Calculated properties

According to LDA, a molybdenum atom occupying a niobium lattice site in F6LiNb (R-3, no. 148) (substituted fraction x = 1/4) (remark: doubtful: it relaxed to a cell whose proportions differ from the given one's by over 8%) has a total spin magnetic moment of the cell of 1 μ_B and a largest on-site spin moment of 0.722 μ_B. At the PET-OMat-S (machine-learned potential) level, La2Al3Ru (R-3m) shows a bulk modulus of 76 GPa. According to GGA-PBE, a (100) thin film of IrO2 (approx. thickness 11 Å, S instead of the outermost O) has a near-Fermi-level density of states (DOS, window half-width ≈ 0.2 eV) of 0.620 states/eV per atom. According to rev-vdW-DF2, a tin atom occupying a molybdenum lattice site (site 2 of 4) in ordered MoS0.25Te1.75 (P3m1, no. 156) (substituted fraction x = 1/12) has a substitution energy E_sub of 2.47 eV. According to vdW-DF-cx, Al4InN6Sc (Cm, no. 8) has a cell volume per atom of 9.8 Å3/atom. At the GGA-PBE level, a (001) slab of beta-NOTa (5.2 Å thick film) shows a specific surface energy of 1.33 J m⁻². According to LDA, a chlorine atom occupying a selenium lattice site (next to 3 Ge) in ordered Sn0.5Ge0.5Se (Pmn2_1, no. 31) (substituted fraction x = 1/16) (remark: doubtful) has a substitution energy E_sub of -0.20 eV. At the PW91 level, a (0001) film of Co (about 12 Å thick, with Ru for the outermost Co) shows an E_vac − EF of 5.27 eV. According to PET-OMAD-S (machine-learned potential), BiO4V (P4/nbm, no. 125) has a bulk modulus of 128 GPa. In experiments on BiO4V (C2/c), the bulk modulus is 150 GPa. According to PET-MAD-S 1.6 (machine-learned potential), S8SnZr3 (P-3m1, no. 164) (remark: doubtful: it includes the strain energy of another functional's geometry) has an E_form of -1.47 eV/atom. According to GGA-PBEsol, a neutral Y-on-Ta antisite in M'-YTaO4 (P2/c) (24-atom cell) has a calculated widest band gap in the vicinity of the Fermi level of 3.635 eV and a calculated E_gap (HOMO-LUMO) of 0.153 eV. In experiments on YTaO4 (P2/c), the optical gap is 5.1 eV (at an unstated temperature, from absorption and luminescence, on a powder). According to r²SCAN, a germanium atom occupying a gallium lattice site in a sheet of ordered In0.5Ga0.5S (25% Ge doping) has a geometric thickness (center to center of the outermost atoms) of 4.901 Å, a mean distance between the dopant and its 4 nearest neighbours of 2.528 Å and a change in the in-plane area per atom of 2.276 %. At the rSCAN level, a (010) slab of HfLi2O3 (C2/c, no. 15) (13.4 Å thick film) shows an electron affinity of 2.12 eV. According to EAM (force field), the (001) surface of Ru (Fm-3m) (15.2 Å film) has a specific surface energy of 2.87 J m⁻². According to GGA-PBEsol, ordered Zr0.5Ti0.5O2 (Pmn2_1, no. 31) has an E_form of -3.21 eV/atom. Experiment gives ZrTiO4 (alloy, Pbcn) a formation enthalpy of -2024 kJ/mol, or -3.497 eV/atom (298 K, oxide-melt solution calorimetry). At the PBE+D3(BJ) level, InSbSeTe2 (R3m) shows an E_form of -0.25 eV/atom. According to GGA-PBEsol, a (11-20) slab of hexagonal O3Y2 (P-3m1, no. 164) (5.5 Å thick film) (remark: doubtful: it includes the strain energy of another functional's geometry) has a specific surface energy of 1.63 J m⁻². Experimentally, O3Y2 (cubic, Ia-3) has a mean surface energy of 1.66 J/m² (surface enthalpy). At the GGA-PBE level, a (110) slab of B3 OZn (8.2 Å thick film) shows an electron affinity of 4.71 eV. As measured, OZn (P63mc) has an electron affinity of 4.5 eV. At the LDA level, neutral antisite carbon on the silicon sublattice (next to 1 C) in CGe2Si3 (P3m1, no. 156) (24-atom host supercell, chemical potentials taken from the elemental phases) (remark: doubtful: it includes the strain energy of another functional's geometry) shows an E_f of 1.58 eV. At the r²SCAN level, Si5GeN8 (I-4) shows a transverse acoustic velocity vT in polycrystalline form of 6.272 km/s and a Debye temperature from elastic constants of 968.5 K. According to PET-MAD-S 1.6+D3(BJ) (machine-learned potential), Cl3Li2Mo6P3 (Pm, no. 6) has a cell volume per atom of 18.9 Å3/atom. At the HSE06@PBE level, 1T-HfS2 shows a calculated electronic band gap of 1.95 eV. Measurements on it find a band gap of 1.96 eV (indirect). At the WC level, Na2Sn5Bi (I4/mmm) shows an E_form of -0.16 eV/atom. At the GGA-PBE level, a chlorine atom occupying a carbon lattice site in CHf2N (P-1, no. 2) (substituted fraction x = 1/8) shows a substitution energy E_sub of 2.70 eV.